{"compound": "Ga5Al3TeSe7", "space_group": "P3m1, No. 156", "system": "pressurized to 6 GPa", "method": "r2SCAN", "calculated energy band gap [eV]": 0.38}
{"compound": "Mg3S2Te", "space_group": "P63mc, No. 186", "method": "r2SCAN", "harmonic mean of the directional hole effective masses [m_0]": 0.515, "isotropic shear modulus μ (Hill approximation) [GPa]": 17.65, "Young's modulus (Voigt–Reuss–Hill average) [GPa]": 47.37, "elastic constant C11 [GPa]": 76.61, "elastic constant C12 [GPa]": 39.99}
{"compound": "Pb2TiSnO6", "space_group": "P4/mmm, No. 123", "method": "MACE-MPA-0 (machine-learned potential)", "volume per atom [A^3/atom]": 13.2}
{"compound": "ordered Sn0.5Si0.5Pb6", "space_group": "R3m, No. 160", "method": "r2SCAN", "ΔHf [eV/atom]": 0.22}
{"compound": "Ru3Pd3Al5Sn", "space_group": "Cmm2, No. 35", "system": "using the Ru3Pd3Al5Ga cell parameters", "method": "AM05", "DOS within ~0.4 eV of EF [states/eV per atom]": 0.247}
{"compound": "Lu4Sn3GeO14", "space_group": "R-3m, No. 166", "method": "r2SCAN", "me* [m_0]": 0.33}
{"compound": "WRu", "space_group": "Imma, No. 74", "method": "PET-OMat-S (machine-learned potential)", "ΔHf [eV/atom]": 0.22}
{"compound": "Ni6ZnIn", "space_group": "P-6m2, No. 187", "system": "ferromagnetic configuration", "method": "r2SCAN", "ΔHf [eV/atom]": -0.06}
{"compound": "CuSnZn2O4", "space_group": "Pmm2, No. 25", "method": "r²SCAN+rVV10", "DOS within ~0.2 eV of EF [states/eV per atom]": 0.175, "DOS spin polarization near EF [%]": -97.85, "maximum spin magnetic moment on a single atom [μ_B]": 0.654}
{"compound": "V2Re2Mo3", "space_group": "C2/m", "method": "r2SCAN", "crystallographic density Dx [g/cm3]": 12.29, "mean nearest-neighbour distance [angstrom]": 2.646, "cell length a [angstrom]": 9.224, "cell parameter along the b axis [angstrom]": 4.388, "c-axis lattice parameter [angstrom]": 5.114, "conventional-cell β [°]": 95.53}
{"compound": "ordered PtIn0.75Ga0.25", "space_group": "I4/mmm, No. 139", "method": "r2SCAN", "volume per atom [A^3/atom]": 17.0}
{"compound": "Ag2GeS2Te", "space_group": "Imm2", "system": "+1.5% shear strain between [001] and [100]", "method": "PBEsol", "total energy per atom referenced to zero strain [meV atom⁻¹]": 0.325, "shear component of the stress tensor [GPa]": 0.283}
{"compound": "tungsten disulfide (WS2)", "system": "isolated sheet, biaxial in-plane strain ε = +1%", "method": "PBEsol", "CBM depth below vacuum [eV]": 3.99}
{"compound": "BaIrIn2", "space_group": "Cmcm, No. 63", "experimental value": "a = 4.433, b = 11.513, c = 8.06 Å (diffraction, on the paper's own axes)", "method": "r2SCAN", "remark": "doubtful", "cell parameter along the b axis [angstrom]": 11.64}
{"compound": "Ga4TeS3", "space_group": "Pm", "system": "P1 order with 39% unlike pairs", "method": "r²SCAN+D3(BJ)", "remark": "doubtful: it includes the strain energy of another functional's geometry", "ΔHf [eV/atom]": -0.69}
{"compound": "Zn4SSe2Te", "space_group": "C222, No. 21", "method": "PET-OMat-S (machine-learned potential)", "volume per atom [A^3/atom]": 24.1}